The (10-10) face of hexagonal nickel(II) sulfide (slab thickness = 8.8 Å) was studied in PBE, where its DOS within ~0.2 eV of EF equals 0.707 states/eV per atom.

The (001) face of rocksalt titanium nitride (space group Fm-3m) (slab thickness = 4.2 Å) was studied in PBE, where its DOS within ~0.2 eV of EF equals 0.529 states/eV per atom.

Within PBEsol, the (110) face of Au4V (space group I4/m) (slab thickness = 4.5 Å) is found to have a DOS within ~0.2 eV of EF of 0.882 states/eV per atom, a degree of spin polarisation around EF of 65.17 % and a maximum spin magnetic moment on a single atom of 1.906 Bohr magnetons.

Cr2BaAs2 (space group I4/mmm) was studied in LDA (remark: not the ground state), where its DOS within ~0.2 eV of EF equals 0.804 states/eV per atom, its degree of spin polarisation around EF equals -15.38 % and its maximum spin magnetic moment on a single atom equals 2.008 Bohr magnetons. In experiments on it, the ordered moment is 1.88 μB (ThCr2Si2 type tetragonal, for Cr, 2 K, powder neutron diffraction).

Within optB86b-vdW, ZnGePAs (space group R3m) is found to have a DOS within ~0.2 eV of EF of 0.234 states/eV per atom and a mean Fermi velocity ⟨vF⟩ of 4.252 10⁵ m/s.

A (100)-oriented film of platinum digermanide (~12 Å thick, outermost Ge replaced by Pb) was studied in rev-vdW-DF2, where its DOS within ~0.2 eV of EF equals 0.527 states/eV per atom.

Within PBE, the (110) face of Ti2ZrN2O (space group I4mm) (slab thickness = 8.7 Å) is found to have a DOS within ~0.2 eV of EF of 0.495 states/eV per atom.

Within PBEsol, the (001) face of VHfSe4 (space group P2_1/c) (slab thickness = 11.9 Å) is found to have a DOS within ~0.2 eV of EF of 0.446 states/eV per atom, a degree of spin polarisation around EF of 85.89 % and a maximum spin magnetic moment on a single atom of 1.337 Bohr magnetons.

Within PBE, hexagonal close-packed yttrium is found to have a DOS within ~0.2 eV of EF of 1.937 states/eV per atom.

The (11-20) face of NiFeMn (space group P3m1) (slab thickness = 3.7 Å) was studied in PBEsol (remark: doubtful), where its DOS within ~0.2 eV of EF equals 1.812 states/eV per atom.

Within r²SCAN, a (100)-oriented film of titanium monosilicide (~11 Å thick, outermost Ti replaced by Zr) (remark: doubtful) is found to have a DOS within ~0.2 eV of EF of 0.495 states/eV per atom.

The (001) face of rocksalt tantalum carbide (space group Fm-3m) (slab thickness = 11.2 Å) was studied in MS2, where its DOS within ~0.2 eV of EF equals 0.323 states/eV per atom.